Computed values

Task: estimate the DFT-r2SCAN result for Au₂Hf [I4/mmm] (remark: without LO-TO splitting).
Answer: highest phonon wavenumber at q = 0 (without LO–TO splitting) 145 cm-1

Task: estimate the SevenNet-l3i5 (machine-learned potential) result for AgMnTe₂ [R3m] (remark: not the ground state; without LO-TO splitting).
Answer: highest phonon wavenumber at q = 0 (without LO–TO splitting) 177 cm-1

Q: What does MACE-MPA-0 (machine-learned potential) give for Fe₂Nb₃W [P4/mmm] (remark: without LO-TO splitting)?
A: The highest phonon wavenumber at q = 0 (without LO–TO splitting) is 231 cm-1.

Task: estimate the MACE-MPA-0 (machine-learned potential) result for BCCoSc [Pm] (Pm ordering, 100% unlike pairs) (remark: without LO-TO splitting).
Answer: highest phonon wavenumber at q = 0 (without LO–TO splitting) 1089 cm-1

Q: What does SevenNet-0 (machine-learned potential) give for Ni₂PdSi₂ [I4/mmm] (remark: without LO-TO splitting)?
A: The highest phonon wavenumber at q = 0 (without LO–TO splitting) is 524 cm-1.

Task: estimate the PET-OMat-S (machine-learned potential) result for CoCu2Al4 [Cmmm] (remark: without LO-TO splitting).
Answer: highest phonon wavenumber at q = 0 (without LO–TO splitting) 372 cm-1

Task: estimate the SevenNet-l3i5 (machine-learned potential) result for Ge₅NiRu₄ [C2/m] (remark: without LO-TO splitting).
Answer: highest phonon wavenumber at q = 0 (without LO–TO splitting) 217 cm-1

Task: estimate the SevenNet-0 (machine-learned potential) result for AlBaCoZn [R3m] (remark: without LO-TO splitting).
Answer: highest phonon wavenumber at q = 0 (without LO–TO splitting) 301 cm-1

Task: estimate the PET-OMat-S (machine-learned potential) result for Lu2NiZnO6 [C2/m] (remark: without LO-TO splitting).
Answer: highest phonon wavenumber at q = 0 (without LO–TO splitting) 651 cm-1

Q: What does DFT-PBEsol give for OSiY [R3̄m] (remark: without LO-TO splitting)?
A: The highest phonon wavenumber at q = 0 (without LO–TO splitting) is 446 cm-1.

Q: What does AM05+SOC give for B2 AlIr (remark: without LO-TO splitting)?
A: The highest phonon wavenumber at q = 0 (without LO–TO splitting) is 300 cm-1.

Task: estimate the DFT-PBEsol result for Hf₂Pt₆Sc₃Ta [Cmmm] (remark: without LO-TO splitting).
Answer: highest phonon wavenumber at q = 0 (without LO–TO splitting) 284 cm-1

Task: estimate the DFT-r2SCAN result for CuFPbSe [P4/nmm] (remark: without LO-TO splitting).
Answer: highest phonon wavenumber at q = 0 (without LO–TO splitting) 249 cm-1

Q: What does DFT-PBEsol give for TiNiGe4 [F222] (remark: without LO-TO splitting)?
A: The highest phonon wavenumber at q = 0 (without LO–TO splitting) is 338 cm-1.

Q: What does PET-OMAD-S (machine-learned potential) give for ordered InAs₀.₈Sb₀.₂ [R3̄m] (remark: without LO-TO splitting)?
A: The highest phonon wavenumber at q = 0 (without LO–TO splitting) is 139 cm-1.

Task: estimate the rVV10 result for Cl₆Cr₂Mg [C2/m] (remark: without LO-TO splitting).
Answer: highest phonon wavenumber at q = 0 (without LO–TO splitting) 328 cm-1

Task: estimate the SevenNet-l3i5 (machine-learned potential) result for AlCuOTe [P4/nmm] (remark: without LO-TO splitting).
Answer: highest phonon wavenumber at q = 0 (without LO–TO splitting) 547 cm-1

Q: What does DFT-PBEsol give for BrF₂Na [R3̄m] (remark: without LO-TO splitting)?
A: The highest phonon wavenumber at q = 0 (without LO–TO splitting) is 467 cm-1.

Task: estimate the SevenNet-0 (machine-learned potential) result for GaMn₆Pb₅Zr [P6̄m2] (remark: not the ground state; without LO-TO splitting).
Answer: highest phonon wavenumber at q = 0 (without LO–TO splitting) 260 cm-1

Task: estimate the BLYP result for H₆Rb₂Si [Fm3̄m] (remark: without LO-TO splitting).
Answer: highest phonon wavenumber at q = 0 (without LO–TO splitting) 1751 cm-1
Measurements on it find a highest zone-centre phonon of 1742 cm⁻¹ (powder, Raman).

Task: estimate the PET-OMAD-S (machine-learned potential) result for AlPd₂Zr [P6₃/mmc] (remark: without LO-TO splitting).
Answer: highest phonon wavenumber at q = 0 (without LO–TO splitting) 314 cm-1

Task: estimate the SevenNet-0 (machine-learned potential) result for CaGa₂GePd [I4mm] (remark: without LO-TO splitting).
Answer: highest phonon wavenumber at q = 0 (without LO–TO splitting) 189 cm-1

Task: estimate the r2SCAN+D3(BJ) result for C₄H₁₂F₄O₂S₂Sn₂ [P1̄] (external pressure of 1.5 GPa) (remark: without LO-TO splitting).
Answer: highest phonon wavenumber at q = 0 (without LO–TO splitting) 3194 cm-1

Task: estimate the PET-OMat-S (machine-learned potential) result for Cr₂Hf₅N₃ [R3̄m] (remark: without LO-TO splitting).
Answer: highest phonon wavenumber at q = 0 (without LO–TO splitting) 493 cm-1